Crystal	Space group	System	Method	Remark	Result	observed
AlSb	-	under biaxial strain of -1.5% in the (110) plane	mBJ	doubtful	average electron effective mass 0.38 mₑ	unstrained AlSb (F-43m): electron mass 0.3 m_e (optical)
PbSc$_{2}$ZrO$_{6}$	I-42m	-	MACE-MPA-0 (machine-learned potential)	-	formation energy -2.92 eV/atom	-
wurtzite CdTe	P63mc	+3% biaxial strain in the (0001) plane, other dimensions held	r2SCAN+rVV10	-	hole effective mass (harmonic mean over directions) 0.181 mₑ	unstrained CdTe (F-43m): hole mass 0.63 m_e
Ag2AuSn	Pm	-	MACE-MPA-0 (machine-learned potential)	-	formation energy -0.06 eV/atom	-
epsilon-Ag3Sn	Pmmn	+2.4% biaxial strain in the (001) plane, other dimensions held	DFT-PBEsol	doubtful	strain energy per atom 13.21 meV atom⁻¹	-
Ba$_{2}$SnTiO$_{6}$	Amm2	under biaxial strain of -0.5% in the (001) plane	GW (G₀W₀@PBE)	-	calculated minimum direct band gap 4.255 eV	-
SnMoSe4	P2/m	-	DFT (LDA)	-	near-Fermi-level density of states (DOS, window half-width ≈ 0.2 eV) 0.525 states/eV per atom; arithmetic mean of the Voigt and Reuss shear moduli 28.25 GPa; Hill-averaged Young's modulus 71.32 GPa	-
murdochite-type Ni6MnO8	Fm-3m	-	DFT-PBE	not the ground state	atomic volume 9.9 Å^3/atom	volume 9.60 Å³/atom (diffraction)